Q: What does revPBE give for Fe2Co3PtNi2 (R3m) (remark: doubtful: it includes the strain energy of another functional's geometry)?
A: The formation enthalpy is 0.0 eV per atom.

Task: estimate the PBE result for a 2D slab of ordered Mo0.75W0.25S2 (remark: doubtful: it includes the strain energy of another functional's geometry).
Answer: formation enthalpy -0.9 eV per atom

Q: What does PET-MAD-S 1.6 (machine-learned potential) give for Ga2BP3 (Cc, monoclinic)?
A: The formation enthalpy is -0.4 eV per atom.

Task: estimate the r²SCAN+rVV10 result for GeCrTe3 (R-3) (remark: doubtful: it includes the strain energy of another functional's geometry).
Answer: formation enthalpy -0.3 eV per atom

Task: estimate the PBEsol result for Ga3Al2AsSb4 (Imm2).
Answer: formation enthalpy -0.1 eV per atom

Q: What does LDA give for MgCdCl4 (P2/c) (remark: doubtful: it includes the strain energy of another functional's geometry)?
A: The formation enthalpy is -1.7 eV per atom.

Task: estimate the PET-MAD-S 1.6 (machine-learned potential) result for ordered Sn0.5Ge0.5Se (Pmc2_1, orthorhombic) (remark: doubtful: it includes the strain energy of another functional's geometry).
Answer: formation enthalpy -0.3 eV per atom

Measurements on In2O3 (Ia-3) find a formation enthalpy of -925.8 kJ/mol (298 K, Kubaschewski thermochemical tables).
Q: What does PBEsol give for In2O3 (C2/m)?
A: The formation enthalpy is -1.6 eV per atom.

Q: What does PBEsol give for Li2Sb2Se3S (P1, triclinic)?
A: The formation enthalpy is -0.7 eV per atom.

Task: estimate the PBE+D3(BJ) result for a 2D slab of MgPb3I8 (P2/m, monoclinic) (1 layer).
Answer: formation enthalpy -1.0 eV per atom

Task: estimate the LDA result for Zr2TiN3 (Immm) (remark: doubtful: it includes the strain energy of another functional's geometry).
Answer: formation enthalpy -2.2 eV per atom

Q: What does PBEsol give for Nb2VSnO8 (Imm2)?
A: The formation enthalpy is -2.4 eV per atom.

Q: What does PET-OMAD-S (machine-learned potential) give for GePb3C3Sn (Cm, monoclinic)?
A: The formation enthalpy is 1.1 eV per atom.

Q: What does PBE give for ordered Sr0.875Ca0.125 (Fm-3m, cubic)?
A: The formation enthalpy is 0.0 eV per atom.

Q: What does vdW-DF give for a 2D slab of NbS2 (P-3m1, trigonal) (1 layer)?
A: The formation enthalpy is -1.2 eV per atom.

Task: estimate the LDA result for TiVRuC (P-3m1, trigonal) (remark: doubtful: it includes the strain energy of another functional's geometry).
Answer: formation enthalpy -0.5 eV per atom

Q: What does r²SCAN+rVV10 give for MgCdSn2O6 (R3, rhombohedral) (remark: doubtful: it includes the strain energy of another functional's geometry)?
A: The formation enthalpy is -2.1 eV per atom.

Task: estimate the PBE result for ordered WSe1.75Te0.25 (Pm, monoclinic) (remark: doubtful: it includes the strain energy of another functional's geometry).
Answer: formation enthalpy -0.5 eV per atom

Q: What does MACE-MPA-0 (machine-learned potential) give for W2ReMoS7Se (Pm, monoclinic) (remark: doubtful: it includes the strain energy of another functional's geometry)?
A: The formation enthalpy is -0.7 eV per atom.

Task: estimate the PBE result for KRb3SeS4 (R3m, rhombohedral).
Answer: formation enthalpy -0.7 eV per atom

Experimentally, AuIn (phase not stated) has a formation enthalpy of -10.8 kcal/mol, or -0.234 eV/atom (298.15 K).
Task: estimate the PET-MAD-S 1.6 (machine-learned potential) result for AuIn (Pm, monoclinic).
Answer: formation enthalpy -0.2 eV per atom

Task: estimate the PBE+D3(BJ) result for beta-Nb3Br8.
Answer: formation enthalpy -1.2 eV per atom

Q: What does LDA give for Ba3Zr2Nb2O12 (R-3m, rhombohedral) (remark: doubtful: it includes the strain energy of another functional's geometry)?
A: The formation enthalpy is -3.6 eV per atom.

Task: estimate the LDA result for ordered AlAs0.75P0.25 (P-43m, cubic).
Answer: formation enthalpy -0.5 eV per atom